Computed values

NiFeOF3 (space group Pmn21) / r²SCAN+U / volume: 12.0 Å³ per atom
CoMoCl5 (space group C2/m) / r²SCAN+U / volume: 24.5 Å³ per atom
MgSn2F6 (space group Fdd2) / DFT (PBE) / volume: 22.8 Å³ per atom
TmCu3Ag2 (space group R3m) / DFT (r2SCAN) / volume: 15.6 Å³ per atom
ZrVO4 (space group Cmmm) / r²SCAN+U / volume: 11.3 Å³ per atom
AgMnF4 (space group R-3) / DFT (PBE) / volume: 15.6 Å³ per atom
NaBaO (space group P4/nmm) / DFT (r2SCAN) / volume: 24.9 Å³ per atom
BaCuScSe3 (space group Cmcm) / vdW-DF3-opt2 / volume: 23.6 Å³ per atom
CoMn2Br6 (space group Pnnm) / r²SCAN+U / volume: 26.3 Å³ per atom
AuCl2 (space group C2/c), no spin / r²SCAN+D4 / volume: 27.5 Å³ per atom [experiment: AuCl2 (P-1): volume 25.38 Å³/atom (diffraction)]
Cs2CuBeF6 (space group P-1) / DFT (r2SCAN) / volume: 17.6 Å³ per atom
MnBeSi (space group Imm2) / DFT (r2SCAN) / volume: 10.3 Å³ per atom